Computed values

Task: estimate the DFT-PBEsol result for Li2HgBr4 (P-42m).
Answer: E<sub>f</sub> -1.19 eV/atom

Task: estimate the DFT-PBEsol result for CaCu2AgZn2 (P-3m1).
Answer: average volume per atom 16.8 A^3/atom

Q: What does rVV10 give for HfZrS2Se2 (Cm) (+1% uniaxial strain along [010])?
A: The average volume per atom is 24.5 A^3/atom.

Task: estimate the PBEsol+SOC result for PrAuGe (P63mc).
Answer: near-Fermi-level density of states (DOS, window half-width ≈ 0.2 eV) 2.352 states/eV per atom, largest local magnetic moment (spin contribution) 1.907 μ_B and magnitude of the largest atomic orbital magnetic moment 1.731 μ_B

Q: What does PET-OMat-S (machine-learned potential) give for Mg<sub>3</sub>Ga (Pm-3m, cubic)?
A: The lowest optical-branch frequency at the BZ center (negative for an imaginary mode) is 128.1 cm⁻¹.

Q: What does DFT-HSE06 give for AuSnSb<sub>2</sub> (Cmmm, orthorhombic)?
A: The near-Fermi-level density of states (DOS, window half-width ≈ 0.2 eV) is 0.414 states/eV per atom and the mean Fermi speed is 9.892 10⁵ m/s.

Task: estimate the DFT-HSE06 result for SrCaAuGa (R3m, rhombohedral) (on the lattice of SrCaRhGa).
Answer: near-Fermi-level density of states (DOS, window half-width ≈ 0.2 eV) 0.668 states/eV per atom and mean Fermi speed 4.608 10⁵ m/s

Task: estimate the r2SCAN+rVV10 result for AuZrAsO5 (C2/c).
Answer: average volume per atom 14.6 A^3/atom

Q: What does DFT-r2SCAN give for SrSeO<sub>4</sub> (I4<sub>1</sub>/a, tetragonal) (-0.75% biaxial strain in the (001) plane)?
A: The average volume per atom is 13.8 A^3/atom.
In the lab, unstrained SrSeO4 (P21/c) shows a volume of 14.52 Å³/atom (diffraction).

Task: estimate the DFT-HSE06 result for C15b MgCu<sub>4</sub>Sn (+1% biaxial strain in the (001) plane).
Answer: average volume per atom 14.8 A^3/atom

Q: What does DFT (LDA) give for TiGe<sub>2</sub>O<sub>6</sub> (P-31m, trigonal)?
A: The calculated minimum vertical band gap is 2.509 eV.

Q: What does DFT-r2SCAN give for RbTaSe<sub>2</sub> (P-6m2, hexagonal)?
A: The average electron effective mass is 0.59 m_0.

Q: What does PET-MAD-S 1.6 (machine-learned potential) give for Mo6RuAl (Pm-3)?
A: The Voigt–Reuss–Hill shear modulus is 115.6 GPa, the polycrystalline Young's modulus (Hill) is 293.6 GPa, the elastic constant C<sub>11</sub> is 415.5 GPa, the elastic constant C<sub>12</sub> is 111.4 GPa, the elastic constant C<sub>44</sub> is 96.13 GPa and the Poisson's ratio (Hill) is 0.270.

Q: What does PET-OMAD-S (machine-learned potential) give for Ge<sub>5</sub>SSe<sub>3</sub>Te (R3m, rhombohedral)?
A: The E<sub>f</sub> is -0.21 eV/atom.

Q: What does DFT-PBEsol give for TiMo<sub>2</sub>CN<sub>2</sub> (P3m1, trigonal)?
A: The average volume per atom is 9.9 A^3/atom.

Q: What does DFT-PBEsol give for Y2OsAgC (P4/mmm)?
A: The near-Fermi-level density of states (DOS, window half-width ≈ 0.2 eV) is 0.429 states/eV per atom, the Voigt–Reuss–Hill shear modulus is 64.42 GPa, the polycrystalline Young's modulus (Hill) is 165.6 GPa, the elastic constant C<sub>11</sub> is 232.2 GPa, the elastic constant C<sub>12</sub> is 32.03 GPa and the elastic constant C<sub>13</sub> is 56.84 GPa.

Q: What does DSH give for B3 AlAs?
A: The calculated minimum vertical band gap is 3.084 eV.
Experiment gives it a smallest direct gap of 3.1 eV.

Q: What does r2SCAN+D3(BJ) give for LaYLuF<sub>3</sub>Br<sub>6</sub> (Cm, monoclinic) (remark: doubtful)?
A: The hole conductivity effective mass (directional harmonic mean) is 1.531 m_0.

Q: What does DFT-PBEsol give for Hf2Nb2CN3 (Pmm2)?
A: The Debye temperature Θ<sub>D</sub> from the average sound velocity is 553.9 K.

Task: estimate the DFT-r2SCAN result for Ta<sub>2</sub>ZrC<sub>3</sub> (P4/nmm, tetragonal).
Answer: near-Fermi-level density of states (DOS, window half-width ≈ 0.4 eV) 0.268 states/eV per atom

Q: What does PET-OMAD-S (machine-learned potential) give for Rb2GeCl5Br (I4mm)?
A: The E<sub>f</sub> is -1.41 eV/atom.

Q: What does DFT-PBEsol give for TiZnAl2 (I4/mmm)?
A: The Debye temperature Θ<sub>D</sub> from the average sound velocity is 522.6 K.

Task: estimate the DFT-r2SCAN result for HgMg<sub>5</sub>S<sub>3</sub>Se<sub>3</sub> (P3m1, trigonal).
Answer: calculated E<sub>g</sub> 1.67 eV

Q: What does PET-OMAD-S (machine-learned potential) give for Hf2AlSi2 (C2/m)?
A: The average volume per atom is 16.4 A^3/atom.